PBE0@PBE predicts that the point defect Cs_K in B1 KH (1 of 16 replaced) has a theoretical largest gap near E_F of 4.921 eV and a theoretical highest occupied to lowest unoccupied eigenvalue gap of 4.921 eV. HSE06 gives monoclinic SnGeSi2O8 in P2 a theoretical largest gap near E_F of 5.054 eV and a theoretical highest occupied to lowest unoccupied eigenvalue gap of 5.054 eV. HSE06 predicts that the point defect Re_Sc in zircon-type ScVO4 in I41/amd (1 of 6 replaced) (remark: doubtful) has a theoretical largest gap near E_F of 1.109 eV, a theoretical highest occupied to lowest unoccupied eigenvalue gap of 1.004 eV, a net μ_spin per cell of 2 Bohr magnetons and a highest spin magnetic moment among all atomic sites of 2.352 Bohr magnetons. When undoped ScVO4 (I41/amd) is measured, the optical gap is 3.49 eV (77 K, lowest band of the luminescence excitation spectrum). HSE06 gives As substituting for Ga in BiGaO3 in Pcca (25% As) a theoretical largest gap near E_F of 3.771 eV and a theoretical highest occupied to lowest unoccupied eigenvalue gap of 3.771 eV. PBEsol+D3 predicts that tetragonal ordered CdS0.2Se0.8 in I-4m2 has a theoretical largest gap near E_F of 0.529 eV and a theoretical highest occupied to lowest unoccupied eigenvalue gap of 0.529 eV. HSE06 gives the point defect Fe_P× in filled skutterudite ThFe4P12 (34-atom simulation cell) a theoretical largest gap near E_F of 0.476 eV, a theoretical highest occupied to lowest unoccupied eigenvalue gap of 0.476 eV, a net μ_spin per cell of 1 Bohr magnetons and a highest spin magnetic moment among all atomic sites of 2.454 Bohr magnetons. r2SCAN0 gives orthorhombic FeSi2 a theoretical largest gap near E_F of 2.523 eV and a theoretical highest occupied to lowest unoccupied eigenvalue gap of 2.523 eV. As measured, FeSi2 (Cmce) has a band gap of 0.85 eV (β, direct, approximate). HSE06 gives the point defect V_Pm× in trigonal Pm2O3 (promethium oxide) in P-3m1 (30-atom simulation cell) (remark: 4f levels left out; 4f moments left out) a theoretical largest gap near E_F of 3.720 eV, a theoretical highest occupied to lowest unoccupied eigenvalue gap of 1.233 eV, a net μ_spin per cell of 3 Bohr magnetons and a highest spin magnetic moment among all atomic sites of 0.674 Bohr magnetons. LAK gives the point defect Se_O (site 2 of 3) in orthorhombic Na2ZnSi2O6 in Fdd2 (1 of 24 replaced) a theoretical largest gap near E_F of 3.590 eV and a theoretical highest occupied to lowest unoccupied eigenvalue gap of 3.590 eV. HSE06+D3(BJ) gives triclinic ScSb3Se6 in P1 a theoretical largest gap near E_F of 0.601 eV and a theoretical highest occupied to lowest unoccupied eigenvalue gap of 0.601 eV. HSE06+D3(BJ) gives a neutral Te vacancy (next to 4 Te) in In2Te5 in C2/m (35-atom cell) a theoretical largest gap near E_F of 0.439 eV, a theoretical highest occupied to lowest unoccupied eigenvalue gap of 0.439 eV, a net μ_spin per cell of 2 Bohr magnetons and a highest spin magnetic moment among all atomic sites of 0.302 Bohr magnetons. PBEsol gives S substituting for O (site 1 of 2) in CaCu2O4 in Pmna (6.25% S) a theoretical largest gap near E_F of 0.691 eV and a theoretical highest occupied to lowest unoccupied eigenvalue gap of 0.691 eV.